First-principles data

rock-salt LaP (space group Fm-3m) by GGA-PBE => bulk modulus K 74 GPa [experimental value: bulk modulus = 67 GPa]
La4PO4Cl (space group C2/m) by GGA-PBE (remark: doubtful) => hole eff. mass (directional harmonic avg.) 0.666 m0
Ir$_2$PdNiSi$_4$ (space group Pm) by CHGNet 0.3.0 (machine-learned potential) => volume per atom 14 Å³/atom
Y3Sc2InN6 (space group P2/m), +1.5% uniaxial strain along [100] by GGA-PBE => electron effective mass m* 0.26 m0
In$_3$Ga$_4$P$_7$ (space group R3m) by GFN1-xTB (tight binding) => volume per atom 24 Å³/atom
K$_3$TaNb$_2$O$_9$ (space group Cm), +2% biaxial strain in the (001) plane by GGA-PBEsol => longest O bond length in the first coordination shell 2.211 Å, strain component in the direction normal to (001) -1.555 %
L12 Pt$_3$Sn (space group Pm$\bar{3}$m), at 2 GPa by LDA (VWN) => electronic density of states near the Fermi level (within about 0.2 eV) 0.296 states/eV per atom, avg. Fermi velocity v$_F$ 3.120 10⁵ m/s
Na$_3$BN$_2$ (space group P2$_1$/c), -0.8% biaxial strain in the (100) plane by r²SCAN => volume per atom 13 Å³/atom [experimental value: unstrained Na3BN2 (P21/c): volume = 13.87 Å³/atom (diffraction)]
Ga$_4$AlP$_5$ (space group Cm), +2% biaxial strain in the (001) plane, other dimensions held by SevenNet-0 (machine-learned potential) => total energy per atom referenced to zero strain 8.332 meV per atom, mean in-plane normal stress in the tension-positive convention 3.112 GPa
Ga$_2$Se$_3$ (gallium(III) selenide) (space group R$\bar{3}$m) by PBE+D3(BJ) => minimum optical phonon frequency ω$_{min}$ at the Γ point (imaginary modes negative) -93.51 1/cm
CdSnO$_2$ (space group P4mm) by r2SCAN+rVV10 => hole eff. mass (directional harmonic avg.) 0.732 m0
Cu4CdCaSn2S8 (space group P-42m) by PET-OMat-S (machine-learned potential) => minimum optical phonon frequency ω$_{min}$ at the Γ point (imaginary modes negative) 43.05 1/cm
BiAsO$_4$ (bismuth arsenate) (space group I$\bar{4}$) by GGA-PBEsol => volume per atom 24 Å³/atom [experimental value: BiAsO4 (P21/c): volume = 13.35 Å³/atom (diffraction)]
MoTiN$_2$ (space group P4/mmm) by LAK => electronic density of states near the Fermi level (within about 0.2 eV) 0.566 states/eV per atom, avg. Fermi velocity v$_F$ 5.536 10⁵ m/s
TiNb3O8 (space group Immm), at 4 GPa by PET-OMat-S (machine-learned potential) => volume per atom 12 Å³/atom
YSc$_2$In$_2$N$_5$ (space group R$\bar{3}$m), +1% biaxial strain in the (11-20) plane by GGA-PBEsol => theoretical energy gap 1.2 eV